Simulation summary

monoclinic InNbO4 (C2/m) / DFT (r2SCAN) / compression modulus: 166 GPa [experiment: InNbO4 (P2/c): bulk modulus 179 GPa (powder, synchrotron X-ray diffraction under pressure)]